Computed values

L10 NiFe (space group P4/mmm) was studied in hybrid DFT (HSE06), where its density of states within about 0.4 eV of the Fermi level equals 0.445 states/eV per atom, its spin polarisation near the Fermi level equals -52.94 % and its largest spin moment on one atom equals 3.132 μB. When NiFe (alloy, Fm-3m) is measured, the ordered moment is 2.6 μB (for Fe, neutron diffuse scattering). Within DFT (LDA), Ca4Pt2Pd (space group R-3m) is found to have a density of states within about 0.4 eV of the Fermi level of 0.326 states/eV per atom. Within SG4, a neutral vacancy on the Cu sublattice (V<sub>Cu</sub>) in AuCu<sub>2</sub>Sn<sub>3</sub> (space group R-3c, No. 167) (24-atom supercell) is found to have a density of states within about 0.4 eV of the Fermi level of 0.360 states/eV per atom. Within GFN1-xTB (tight binding), Li substituting for Ag in Zr2AgSe4 (space group I41/amd) (1 in 4) is found to have a density of states within about 0.4 eV of the Fermi level of 1.896 states/eV per atom. Within DFT-PBEsol, SnPb3 (space group I-42d) is found to have a density of states within about 0.4 eV of the Fermi level of 0.548 states/eV per atom and a highest zone-centre vibration of the computed cell of 113.1 cm⁻¹. Within vdW-DF3-opt1, Zr<sub>4</sub>Ta<sub>4</sub>Se<sub>15</sub>S (space group P3m1, No. 156) is found to have a density of states within about 0.4 eV of the Fermi level of 0.390 states/eV per atom. Within rVV10, Ta substituting for Nb (site 2 of 2) in Nb2MoSe4Te2 (space group P3m1) (12.5% Ta) (remark: doubtful: the cells may differ in a second way, such as a distortion that only some of them made, so their differences needn't come from the stated change) is found to have a density of states within about 0.4 eV of the Fermi level of 0.650 states/eV per atom, a spin polarisation near the Fermi level of -2.09 %, a net spin moment of the cell of 2.017 μB and a largest spin moment on one atom of 0.310 μB. Within DFT (r2SCAN), Sn substituting for W (site 2 of 3) in TaW3N4 (space group Pmm2) (1 in 12) is found to have a density of states within about 0.4 eV of the Fermi level of 0.334 states/eV per atom.